Sc3RuC4 [Immm] by DFT (r2SCAN) → energy relative to competing phases -93 meV atom⁻¹, DOS at EF 0.32 per eV per atom
CaNiZnGe [Cmcm, orthorhombic] by a learned potential, on a structure that the potential relaxed and DFT didn't → volume after relaxation with a machine-learning interatomic potential instead of DFT 18.50 A^3/atom, energy of formation ΔEf from a machine-learned interatomic potential at the geometry optimized with that potential rather than DFT -0.432 eV atom⁻¹, ML-potential decomposition energy (negative if stable, structure relaxed by the potential and not by DFT) 58 meV atom⁻¹
silver diphosphide [P21/c, monoclinic] by hybrid DFT (HSE06) → theoretical minimum direct band gap 1.35 eV
Zr2SiSb3 [P-4m2, tetragonal] by DFT (PBE) → net magnetic moment μ 0.00 Bohr magnetons per atom
cesium hexafluorotantalate [Cmmm, orthorhombic] by DFT (r2SCAN) → density ρ 4.62 g/cm^3, energy relative to competing phases 14 meV atom⁻¹, energy of cohesion 5.26 eV atom⁻¹
kesterite CZTSe by DFT (r2SCAN) → mean atomic volume 23.1 A^3/atom; vs expt.: Cu2ZnSnSe4 (I-42m): volume 22.93 Å³/atom (diffraction)
GaAsP2O8 [C2/c, monoclinic] by DFT (r2SCAN) → mean atomic volume 11.9 A^3/atom
lanthanum nickel manganite [I4/m, tetragonal] by r2SCAN+U → net magnetic moment μ 0.50 Bohr magnetons per atom; vs expt.: La2NiMnO6 (B-site ordered monoclinic double perovskite, P21/c): saturation moment per atom 0.425 μB (ceramic, 10 K, SQUID-VSM magnetometry)
LuZrGe [I4/mmm, tetragonal] by PBEsol with the coupling to phonons → electronic specific heat coefficient γ 10.59 mJ/(mol K²)
InGa2AsP2 [Imm2, orthorhombic] by hybrid DFT (HSE06) → theoretical band gap 1.60 eV
KSnAs [P63mc, hexagonal] by hybrid DFT (HSE06) → theoretical band gap 0.92 eV; vs expt.: band gap 0.65 eV (powder, diffuse reflectance)
RbCo2As2 [I4/mmm, tetragonal] by DFT (r2SCAN) → mean atomic volume 20.2 A^3/atom
SrMg5Sb4 [P-3m1] by r2SCAN+rVV10 → average electron effective mass 0.33 m₀
SrOsO3 [Pm-3m, cubic] by DFT (r2SCAN) → net magnetic moment μ 0.00 Bohr magnetons per atom
PbZrS3 [Pnma, orthorhombic] by r2SCAN, of the electrons alone, at long wavelengths → RI 3.282, Δn 0.015
sodium stannate [C2/m, monoclinic] by DFT (r2SCAN) → formation energy -1.93 eV atom⁻¹; vs expt.: Na2SnO3 (phase not stated): formation enthalpy -276 kcal/mol, or -1.99 eV/atom (298 K)